Simulation summary

Zr3Ni3Sb4 in #220 (at 7.5 gigapascals) was studied in PBEsol, where its average volume per atom equals 17.4 Å³ per atom. In the lab, Zr3Ni3Sb4 (I-43d) at ambient pressure shows a volume of 18.60 Å³/atom (295 K, diffraction).

BaPbAsBr in #25 was studied in PBE, where its average volume per atom equals 48.0 Å³ per atom.

GeSnSi2O8 in #143 was studied in r2SCAN (remark: doubtful: it includes the strain energy of another functional's geometry), where its formation energy per atom equals -2.29 eV/atom.

Within PBE, Lu2CaS4 in #227 (remark: without LO-TO splitting) is found to have a maximum zone-center phonon frequency (no LO-TO splitting) of 327 cm-1.